Computed values

We ran PBEsol on W₆NiZn in Pm-3 and found that its electronic density of states near the Fermi level (within about 0.2 eV) is 0.740 states/eV per atom.
When Ti₂SiGe₃ in Cm is calculated with r²SCAN, the density is 5.342 g cm⁻³, the mean NN distance is 2.452 Å, the a-axis lattice constant is 9.136 Å, the unit cell dimension b is 3.652 Å, the unit cell dimension c is 6.832 Å and the angle between the a and c axes of the conventional cell is 111.3 degrees.
When Ta2CN in Imm2 (Imm2 order with 62% unlike pairs) is calculated with MACE-MPA-0 (machine-learned potential), the atomic volume is 11.3 Å3/atom.
We ran r²SCAN on InSbS₂ in P-6m2 (remark: doubtful: it includes the strain energy of another functional's geometry) and found that its enthalpy of formation is -0.05 eV per atom.
When B27 iron monoboride is calculated with PBE, the atomic volume is 8.0 Å3/atom. Measurements on it find a volume of 8.23 Å³/atom (300 K, diffraction).
We ran PBE on PbSiGe6 in Amm2 (-1.6% uniaxial strain along [010]) (remark: doubtful: the k-mesh, or the interpolation on it, may be too coarse) and found that its electronic density of states near the Fermi level (within about 0.2 eV) is 0.077 states/eV per atom.
We ran PBE on hexagonal diamond Si in P63/mmc and found that its atomic volume is 20.4 Å3/atom. In experiments on Si (Fd-3m), the volume is 20.02 Å³/atom (298 K, diffraction).
When Li₂SrTa₂O₇ in I4/mmm (+2.4% biaxial strain parallel to (001), zero out-of-plane strain) is calculated with PBE, the E_strained − E_unstrained is 17.26 meV per atom and the mean in-plane stress σ_∥ (positive = tensile) is 8.908 GPa.
When a sheet of MoReS2Se2 is calculated with revPBE, the work function is 4.24 eV.
We ran PBEsol on cubic perovskite barium titanate and found that its Poisson's ratio from the Hill-averaged bulk and shear moduli is 0.234, its longitudinal wave speed c_L in a polycrystal is 7.380 km/s, its v_t (polycrystal) is 4.350 km/s and its Debye temperature (elastic) is 616.8 K. When BaTiO3 (P4mm) is measured, the longitudinal speed of sound is 5.5 km/s and the transverse speed of sound is 3.16 km/s (298 K, poled ceramic, constant D (piezoelectrically stiffened)). When BaTiO3 (tetragonal, P4mm) is measured, the Poisson's ratio is 0.332 (polycrystal, 293 K).
We ran PBEsol on Eu₂CdZn in P4/mmm (under 1 GPa) and found that its a-axis lattice constant is 3.680 Å, its unit cell dimension c is 7.507 Å, its density is 7.870 g cm⁻³, its mean NN distance is 3.175 Å, its minimum first-shell distance around Cd is 3.278 Å and its longest Cd bond length in the first coordination shell is 3.753 Å.
When an atomically thin sheet of SnCuO₂ (uniaxial strain of +4.5% in the sheet plane, transverse to the shortest primitive vector, no Poisson relaxation) is calculated with PBEsol (remark: doubtful), the electronic density of states near the Fermi level (within about 0.2 eV) is 0.385 states/eV per atom.
When an atomically thin sheet of WTiSe₃Te is calculated with PBE, the a-axis lattice constant is 3.441 Å, the unit cell dimension b is 6.044 Å, the mean NN distance is 2.588 Å, the thickness t measured between outermost atomic centres is 3.529 Å, the minimum first-shell distance around W is 2.555 Å and the longest W bond length in the first coordination shell is 2.742 Å.
We ran PBEsol on a sheet of SiTe2 and found that its electronic density of states near the Fermi level (within about 0.2 eV) is 0.445 states/eV per atom.
We ran PBE on Pb₄S₂SeTe in R3m and found that its enthalpy of formation is -0.50 eV per atom.
When Ir₂PtRuSi₄ in Pm is calculated with PBE, the density is 11.38 g cm⁻³, the mean NN distance is 2.433 Å, the a-axis lattice constant is 5.591 Å, the unit cell dimension b is 3.250 Å, the unit cell dimension c is 6.366 Å and the angle between the a and c axes of the conventional cell is 90.37 degrees.
When an atomically thin sheet of In₂TaNbP₄Br₄ is calculated with PBE, the calculated band-gap energy is 0.44 eV.
When rutile (titanium dioxide) (ε_biax = +1% in the (001) plane) is calculated with HSE06, the calculated minimum vertical band gap is 3.316 eV. As measured, unstrained TiO2 (rutile, P42/mnm) has a smallest direct gap of 3.2 eV.
We ran LDA on ScBiAl₂O₆ in P4/mmm (remark: without LO-TO splitting) and found that its ω_max(Γ) is 900 cm^-1.
When InB₂Sb₃ in P3m1 is calculated with r²SCAN, the enthalpy of formation is 0.37 eV per atom.
We ran MACE-MPA-0 (machine-learned potential) on W₃Re in Immm (remark: without LO-TO splitting) and found that its ω_max(Γ) is 187 cm^-1.
When Au7Ag3Sn2Bi3 in P3m1 is calculated with LDA (VWN), the electronic density of states near the Fermi level (within about 0.4 eV) is 0.359 states/eV per atom.
We ran PBE0@PBE on GeBiSb3S7 in P3m1 and found that its calculated minimum vertical band gap is 1.402 eV.
We ran PBE+D3(BJ) on W₂SSe₃ in P-3m1 (P-3m1 ordering, 5% unlike pairs) and found that its density is 9.187 g cm⁻³, its mean NN distance is 2.493 Å, its a-axis lattice constant is 3.245 Å and its unit cell dimension c is 25.24 Å.
When an atomically thin sheet of WSeTe (under an in-plane biaxial strain of -1.2%) is calculated with PBEsol, the ionization energy is 4.79 eV.
We ran PBEsol on HfWO5 in I4mm and found that its softest optical mode frequency at q = 0 (negative if unstable) is -176.1 cm^-1.
When aluminum tantalate (AlTaO₄) in Cmmm is calculated with r²SCAN, the electron effective mass m* is 0.88 mₑ.
When magnesium chloride (MgCl₂) in P4₂/mnm (ε_biax = -1% in the (001) plane) is calculated with PBE (remark: without LO-TO splitting), the ω_max(Γ) is 303 cm^-1.
When TiSi₃C₄ in P3m1 (same cell size and shape as ZrSi₃C₄) is calculated with r²SCAN, the calculated band-gap energy is 1.21 eV.
We ran LDA on GaAl₅Sb₆ in P3m1 and found that its direction-averaged hole mass m_h (harmonic mean) is 0.152 mₑ.
We ran PBE on CdZnO₂ in P3m1 (ε_biax = +1% in the (0001) plane) and found that its softest optical mode frequency at q = 0 (negative if unstable) is 68.98 cm^-1.
When AgAl in P63/mmc is calculated with PBEsol, the electronic density of states near the Fermi level (within about 0.2 eV) is 0.309 states/eV per atom, the average Fermi velocity is 8.936 10⁵ m/s, the polarization-averaged intraband plasma energy is 7.133 eV, the ab-plane unscreened plasma frequency is 7.270 eV, the ω_p ∥ c is 6.852 eV and the orientation-averaged ρλ product is 9.890 10⁻¹⁶ Ω m².